Simulation summary

Task: estimate the PBE result for LiScFe2O4 (P4/mmm) (at 8 GPa).
Answer: lattice constant a 3.706 angstrom, c lattice constant 5.579 angstrom, ρ 4.933 g/cm^3, avg. NN distance rNN 1.971 angstrom, distance from iron to the closest atom in its first coordination shell 1.854 angstrom and longest Fe–X distance (X = first-shell neighbor) 1.854 angstrom

Task: estimate the LDA result for CaPTe3 (R-3).
Answer: calculated E_gap 1.32 eV

Q: What does r²SCAN give for GaS (gallium monosulfide) (I4/mcm) (at 2 GPa)?
A: The average volume per atom is 20.1 Å^3/atom.
Measurements on GaS (P63/mmc) at ambient pressure find a volume of 21.57 Å³/atom (diffraction).

Q: What does PBE give for zinc-blende aluminum monophosphide?
A: The calculated minimum direct band gap is 3.093 eV.
Experimentally, it has a smallest direct gap of 3.62 eV.

Q: What does PBEsol give for Fe2Co3Pt3 (P4mm)?
A: The formation energy is -0.10 eV per atom.

Task: estimate the PBE+U result for potassium indium iron fluoride (K2InFeF6) (Fm-3m).
Answer: net magnetic moment μ 0.00 μ_B/atom

Q: What does PBEsol give for titanium tantalum nitride (TiTaN2) (P3m1) (+1.6% biaxial strain in the (0001) plane)?
A: The average volume per atom is 12.5 Å^3/atom.

Q: What does MACE-MPA-0 (machine-learned potential) give for intermetallic NdAuAl (P63/mmc)?
A: The bulk modulus B is 71 GPa.

Task: estimate the rev-vdW-DF2 result for TiNbCN (R3m).
Answer: mean density of states in a window of roughly ±0.2 eV centred on EF 0.353 states/eV per atom and Fermi-surface average of vF 6.116 10⁵ m/s

Task: estimate the TPSS result for intermetallic Mo6IrPt (Pm-3).
Answer: calculated E_gap 0.00 eV

Task: estimate the revTPSS result for titanium vanadium oxide (Ti3VO8) (Immm).
Answer: largest on-site spin moment 0.903 Bohr magnetons

Task: estimate the PBE result for YTiO3 (Pm-3m) (on the lattice of YAlO3).
Answer: avg. NN distance rNN 2.010 angstrom and average nearest-neighbor distance at the 6-coordinate Ti site 1.856 angstrom

Q: What does r²SCAN give for perovskite yttrium orthochromite (-1% biaxial strain in the (100) plane) (remark: not the ground state)?
A: The net magnetic moment μ is 0.60 μ_B/atom.

Task: estimate the r²SCAN+D4 result for BiTeI (bismuth tellurium iodide) (P21/c) (remark: doubtful: it includes the strain energy of another functional's geometry).
Answer: formation energy -0.47 eV per atom
In the lab, BiTeI (P3m1) shows a formation enthalpy of -82.58 kJ/mol (298 K, EMF data of Aliev and Babanly 2008).

Q: What does GFN1-xTB (tight binding) give for ordered AlSb0.25As0.75 (P-43m) (+1.5% uniaxial strain along [001])?
A: The average volume per atom is 22.7 Å^3/atom.

Task: estimate the LDA result for ordered Cs0.2K0.8 (C2/m).
Answer: average nearest-neighbor distance at the 14-coordinate K site 4.787 angstrom

Task: estimate the PBEsol result for Li3FeN2 (Ibam) (at 12 GPa).
Answer: average volume per atom 7.9 Å^3/atom

Q: What does PBEsol give for cerium titanium oxide (Ce3TiO8) (C2/m)?
A: The bulk modulus B is 200 GPa.

Task: estimate the LDA result for MgSiO3 (C2/m) (-3% biaxial strain in the (100) plane) (remark: without LO-TO splitting).
Answer: maximum zone-center phonon frequency (no LO-TO splitting) 1083 cm⁻¹
Experimentally, unstrained MgSiO3 (R-3) has a highest zone-centre phonon of 802 cm⁻¹ (powder, 293 K, Raman spectroscopy).

Q: What does PBE+D3(BJ) give for CuCl2 (copper dichloride) (P4/mmm)?
A: The Fermi-surface average of vF is 4.180 10⁵ m/s.

Q: What does PBEsol give for barium hafnium titanium oxide (Ba2HfTiO6) (P4/mmm) (remark: doubtful: the cells may differ in a second way, such as a distortion that only some of them made, so their differences needn't come from the stated change)?
A: The average volume per atom is 13.5 Å^3/atom.

Task: estimate the r²SCAN result for Li6V2CrF18 (C2/m).
Answer: largest on-site spin moment 2.220 Bohr magnetons

Task: estimate the LDA result for sodium nickel oxide (Na2NiO2) (Immm).
Answer: lowest ω_opt(Γ) (< 0 if imaginary) 151.1 cm⁻¹

Task: estimate the WC result for calcium copper selenide (CaCuSe2) (P4/mmm) (remark: doubtful).
Answer: mean density of states in a window of roughly ±0.2 eV centred on EF 0.368 states/eV per atom and Fermi-surface average of vF 5.856 10⁵ m/s